Computed values

## tetragonal zinc beryllium telluride Zn$_{3}$BeTe$_{4}$ (#121)
HSE06 results
volume: 27.2 Å³/atom

## Zn4P6ON12 (I-43m)
r2SCAN results
volume: 11.2 Å³/atom

## Ba2PdH (P4/mmm)
r2SCAN results
volume: 31.3 Å³/atom

## cubic cesium sulfide Cs$_{2}$S (#225)
r2SCAN+rVV10 results
volume: 43.8 Å³/atom
experiment: Cs2S (Pnma): volume = 39.93 Å³/atom (diffraction)

## rock salt ZrO
PBE results
volume: 12.1 Å³/atom
experiment: volume = 12.33 Å³/atom (diffraction)

## monoclinic BaSeS (#9)
r2SCAN+rVV10 results
volume: 31.2 Å³/atom

## triclinic rubidium sodium beryllium oxide RbNa$_{5}$Be$_{8}$O$_{11}$ (#2)
r2SCAN results
volume: 10.7 Å³/atom
experiment: volume = 10.89 Å³/atom (diffraction)

## rhombohedral strontium erbium chromium oxide Sr$_{3}$ErCrO$_{6}$ (#167)
r2SCAN results
volume: 14.0 Å³/atom

## hexagonal osmium boride OsB (#194)
PBE results
volume: 10.5 Å³/atom

## CuGeCl3 (R3)
r2SCAN+rVV10 results
volume: 27.2 Å³/atom

## monoclinic NaNO$_{2}$ (#14)
r2SCAN results
volume: 12.9 Å³/atom
experiment: NaNO2 (Imm2): volume = 13.00 Å³/atom (30 K, diffraction)

## 3R delafossite YCuO$_{2}$
r2SCAN results
volume: 15.3 Å³/atom

## cubic lanthanum rhodium silicide LaRhSi (#198)
PBEsol results
volume: 21.2 Å³/atom

## orthorhombic rubidium gadolinium oxide Rb$_{5}$GdO$_{4}$ (#59)
r2SCAN results
volume: 25.4 Å³/atom

## rhombohedral cerium thorium oxide CeThO$_{4}$ (#166)
r2SCAN+rVV10 results
volume: 13.9 Å³/atom

## orthorhombic Ba(OH)$_{2}$ (#62)
r2SCAN+rVV10 results
volume: 13.6 Å³/atom
experiment: Ba(OH)2 (P21/c): volume = 12.65 Å³/atom (10 K, diffraction)

## stannite-type Cu$_{2}$ZnSiTe$_{4}$
r2SCAN+rVV10 results
volume: 26.2 Å³/atom

## Pb3ZnTi3Ge2O14 (P321)
r2SCAN results
volume: 13.8 Å³/atom

## ZrPtAu (Cmcm)
r2SCAN+rVV10 results
volume: 17.9 Å³/atom

## tetragonal Sc$_{2}$Ni$_{3}$Sn$_{2}$ intermetallic (#115)
r2SCAN results
volume: 16.8 Å³/atom

## cubic ZrCuAu$_{2}$ intermetallic (#225)
r2SCAN results
volume: 17.2 Å³/atom

## trigonal cesium platinum fluoride Cs$_{2}$PtF$_{6}$ (#164)
r2SCAN results
volume: 18.7 Å³/atom

## orthorhombic rhodium platinum germanide RhPtGe (#62)
r2SCAN results
volume: 14.6 Å³/atom

## orthorhombic LiSrPd intermetallic (#71)
r2SCAN results
volume: 24.9 Å³/atom